At the r2SCAN level, NiPtSe2 (P4_2/m) shows a K_0 of 119 GPa.
At the r2SCAN level, A15 Nb3Sb shows a K_0 of 180 GPa.
According to r2SCAN+rVV10, Na2PdO2 (C2/m) has a K_0 of 78 GPa.
At the PBE level, YAg2In (Fm-3m) shows a K_0 of 76 GPa.
At the r2SCAN+rVV10 level, TlTaS3 (Pnma) shows a K_0 of 41 GPa.
At the PBE level, EuCo2P2 (I4/mmm) shows a K_0 of 91 GPa.
According to r2SCAN, Zr3Cu4Cd (P4/mmm) has a K_0 of 122 GPa.
At the r2SCAN level, MnCuGe (Pnma) shows a K_0 of 99 GPa.
At the r2SCAN level, CrVSiN4 (Imma) shows a K_0 of 288 GPa.
At the r2SCAN level, strontium molybdate (I222) shows a K_0 of 66 GPa. As measured, SrMoO4 (I41/a) has a bulk modulus of 73 GPa (from elastic constants compiled in Landolt-Börnstein).
At the r2SCAN level, KGdRu4P4 (P4/mmm) shows a K_0 of 81 GPa.
At the PBE level, KMo4O3N3 (P-4m2) shows a K_0 of 211 GPa.